DFT results

GaB5N3P3 (P-6m2); rev-vdW-DF2; volume 13.2 Å³ per atom
HfTiSO (P3m1); GGA-PBEsol; volume 13.0 Å³ per atom
scandium indium oxide ScInO3 (R3c); r²SCAN (remark: doubtful: it includes the strain energy of another functional's geometry); formation energy from the elements -2.84 eV per atom
CoCuIn3 intermetallic (P3m1); revPBE; near-Fermi-level density of states (DOS, window half-width ≈ 0.2 eV) 0.411 states/eV per atom
B-Nb2O5 (C2/c), +1.6% uniaxial strain along [010], other dimensions held; r²SCAN; electron band mass 1.21 m_e [expt.: unstrained Nb2O5 (phase not stated): electron mass 3 m_e (density-of-states)]
FeSi (Fm-3m); AM05 (remark: not the ground state); calculated band-gap energy 0.00 eV [expt.: FeSi (phase not stated): band gap 0.05 eV (100 to 170 K, transport gap from intrinsic conductivity, intrinsic conductivity Arrhenius fit)]
GeBiInTe4, sheet; WC; calculated band-gap energy 0.00 eV
tungsten vanadium oxide WV2O6 (P42/mnm); PBE+U; formation energy from the elements -2.44 eV per atom
bcc Mo; rSCAN; calculated band-gap energy 0.00 eV [expt.: band gap 0 eV (a metal, no gap)]
ordered PbTe0.5Se2.5 (C2/c); MACE-MPA-0 (machine-learned potential) (remark: without LO-TO splitting); ω_max(Γ) 151 cm^-1
tantalum molybdenum selenide TaMo3Se8, atomically thin sheet; PBEsol+SOC; workfunction 5.34 eV
ordered Sn0.2Si0.8C (P3m1); GFN1-xTB (tight binding); electron band mass 0.75 m_e
iridium oxide IrO2, atomically thin sheet; GGA-PBEsol (remark: without LO-TO splitting); ω_max(Γ) 561 cm^-1
La2GeBr2, atomically thin sheet, under an in-plane biaxial strain of +0.8%; LDA; electron affinity χ 4.45 eV
RhCo3 intermetallic (Pmm2), +3% [001] uniaxial strain; MACE-MPA-0 (machine-learned potential); E(ε) − E(0) 7.863 meV/atom; uniaxial tensile stress (negative in compression) 6.869 GPa
fluorite-type Al2Cu, +3% (001) biaxial strain; PET-OMat-S (machine-learned potential); volume 16.6 Å³ per atom [expt.: unstrained Al2Cu (I4/mcm): volume 14.96 Å³/atom (diffraction)]
TiSSe, atomically thin sheet; HSEsol; calculated band-gap energy 1.22 eV
ordered CuGaS0.5Se1.5, atomically thin sheet; PBE+D3(BJ) (remark: doubtful: it includes the strain energy of another functional's geometry); formation energy from the elements -0.16 eV per atom
lanthanum gallium oxide LaGaO3 (Imma), +0.75% (010) biaxial strain; GGA-PBEsol; volume 11.8 Å³ per atom [expt.: unstrained LaGaO3 (Pnma): volume 11.78 Å³/atom (diffraction)]
BaHfN2 (R3m), +2.4% biaxial strain in the (0001) plane, other dimensions held; HSE06@PBE; calculated band-gap energy 2.46 eV [expt.: unstrained BaHfN2 (P4/nmm): band gap 2.17 eV (polycrystal, optical absorption edge)]
ordered Ga0.25In0.25Al0.5N (P4/mmm), P = 8 GPa; GLLB-SC (remark: doubtful); directionally averaged hole effective mass (harmonic mean) 0.487 m_e
AlTaN2O (C2/m), +2.4% (001) biaxial strain; GGA-PBEsol; cell length a 7.781 Å; lattice parameter b 8.081 Å; length of lattice vector c 5.060 Å; mass density 6.854 g/cm³; average nearest-neighbor distance ⟨dNN⟩ 1.936 Å; shortest O–X distance (X in the first shell) 1.997 Å
Zr3Si3N8 (P-6); GGA-PBE; electron band mass 0.47 m_e
Ag3Ga3Se5Te (Cm); PBE+D3(BJ); near-Fermi-level density of states (DOS, window half-width ≈ 0.4 eV) 0.116 states/eV per atom